At the optB88-vdW level, 1T-NbTe₂ (-1.6% uniaxial strain along [11-20]) shows a calculated E_gap of 0.00 eV. As measured, unstrained NbTe2 (C2/m) has a band gap of 0 eV (a metal, no gap).
At the HSE06 level, Li2MgCl4 [Cmmm] shows a calculated E_gap of 7.32 eV.
At the HSE06 level, Ni₂AuCuIn₈ [P422] (+1.5% shear strain between [001] and [110]) shows a calculated E_gap of 0.00 eV.
At the HSE06 level, Au₈SiGe₃S₁₂ [P1] (on the lattice of Ag8SiGe3S12) shows a calculated E_gap of 2.28 eV.
According to r2SCAN, β-AgAlO₂ (+1.5% uniaxial strain along [010]) has a calculated E_gap of 1.22 eV. Measurements on unstrained AgAlO2 (Pna21) find a band gap of 2.83 eV.
According to mBEEF, La₃Pd₂O₇ [I4/mmm] has a calculated E_gap of 0.00 eV.
According to GW (G0W0@r²SCAN), InGa3BP5 [R3m] (-0.75% biaxial strain in the (11-20) plane) has a calculated E_gap of 0.87 eV.
At the SOGGA level, YTaN₂O [Pmc2₁] (at 10 GPa) shows a calculated E_gap of 1.69 eV. When YTaN2O (alloy, Pnma) at ambient pressure is measured, the band gap is 2.1 eV (diffuse reflectance).
According to DD-RSH-CAM, GaAl₃P₄ [Pmm2] has a calculated E_gap of 2.31 eV.
At the HSE06 level, MgCd₃S₂Se₂ [R3m] shows a calculated E_gap of 0.95 eV.
At the LDA level, Au2GeSe3 [Cmc21] (-0.75% biaxial strain in the (100) plane) shows a calculated E_gap of 0.98 eV.
According to PBEsol, RuAl₅Cu₂ [P6̄m2] has a calculated E_gap of 0.00 eV.
At the optB88-vdW level, PbSn₂ZnTe₄ [P4mm] (at 2 GPa) shows a calculated E_gap of 0.00 eV.
According to vdW-DF3-opt1, HfZr2STe5 [Cm] (-0.5% biaxial strain in the (001) plane) has a calculated E_gap of 0.00 eV.
According to HSE06, CoPd₅ [R32] (-3% biaxial strain in the (0001) plane) has a calculated E_gap of 0.00 eV.
According to AM05+SOC, VNi7 [Fm-3m] has a calculated E_gap of 0.00 eV.